DFT results

- rhombohedral GaAlN2 (R-3m): r2SCAN cell length a 2.920 Å, c 14.31 Å
- MnFeNi6 (Fm-3m): PBEsol cell length a 7.000 Å
- orthorhombic HZO (HfZrO4) (Pban): PBEsol cell length a 5.050 Å, lattice constant b 5.153 Å, c 5.047 Å, calculated density 8.438 g/cm3, nearest-neighbor distance averaged over all atoms 2.056 Å, average distance between Zr and its 8 nearest neighbours 2.213 Å
- ZrSe2 (P21/c), Nb substituting for Zr, 25% Nb: r2SCAN cell length a 6.429 Å, lattice constant b 6.647 Å, c 6.689 Å, average distance from the dopant site to its 7 nearest neighbors 2.698 Å, volume change per atom -1.333 %
- Cd2HgZn2S5 (R3m), Bi substituting for S (next to 4 Zn), 6.67% Bi: PBE cell length a 4.123 Å, c 50.16 Å, average distance from the dopant site to its 4 nearest neighbors 2.703 Å, volume change per atom 3.317 %
- rhombohedral copper gallium telluride (CuGaTe2) (R-3m): PBE cell length a 4.024 Å, c 19.69 Å, calculated density 7.007 g/cm3, nearest-neighbor distance averaged over all atoms 2.812 Å, shortest nearest-neighbor distance 2.777 Å [lab value: CuGaTe2 (chalcopyrite, I-42d): density 5.99 g/cm³]
- EuB6 (Pm-3m): PBEsol cell length a 4.127 Å [lab value: a = 4.186 Å (X-ray diffraction)]
- monoclinic Y3Sc4N7 (C2/m): r2SCAN cell length a 10.97 Å, lattice constant b 3.316 Å, c 9.922 Å
- SrBiS2F (P4/nmm): r2SCAN+D3(BJ) cell length a 4.028 Å, c 13.91 Å, calculated density 5.585 g/cm3, nearest-neighbor distance averaged over all atoms 2.555 Å, mean layer spacing 13.91 Å [lab value: a = 4.079, c = 13.814 Å (tetragonal LaOBiS2-type, powder, 300 K, synchrotron X-ray PDF refinement)]
- MgCd3S4 (P-43m), Se substituting for S, 1 in 16: PBE cell length a 5.887 Å, average distance from the dopant site to its 4 nearest neighbors 2.638 Å, volume change per atom 0.872 %
- rhombohedral Cd2SSe (R3m), bismuth dopant on a cadmium site (next to 1 S and 3 Se), biaxial ε_∥ = -3% in (0001) ({111} in cubic indices), 1/14 substitution: PBEsol cell length a 4.086 Å, c 21.66 Å, average distance from the dopant site to its 4 nearest neighbors 2.787 Å, volume change per atom 2.501 %
- heazlewoodite (trinickel disulfide), chlorine dopant on a sulfur site, 12.5% Cl doping, -3% biaxial strain in the (0001) plane: PBE cell length a 5.551 Å, c 7.393 Å, average distance from the dopant site to its 6 nearest neighbors 2.339 Å, volume change per atom 1.097 %
- GeSiO4 (P21): PBEsol cell length a 4.991 Å, lattice constant b 5.028 Å, c 7.028 Å
- wurtzite indium arsenide (P63mc): LDA cell length a 4.242 Å, c 6.977 Å, calculated density 5.794 g/cm3, nearest-neighbor distance averaged over all atoms 2.602 Å, shortest nearest-neighbor distance 2.602 Å [lab value: a = 4.274 Å (wurtzite); InAs (F-43m): density 5.66 g/cm³ (given as specific gravity)]
- orthorhombic AlGa2As2Sb (Imm2): PBEsol cell length a 4.124 Å, lattice constant b 4.126 Å, c 17.44 Å, calculated density 4.901 g/cm3, nearest-neighbor distance averaged over all atoms 2.500 Å, shortest nearest-neighbor distance 2.479 Å
- tetragonal In4P2AsSb (P-42m), tin dopant on an antimony site, 1 in every 4 substituted: r2SCAN cell length a 6.111 Å, c 6.141 Å, average distance from the dopant site to its 4 nearest neighbors 2.729 Å, volume change per atom 0.089 %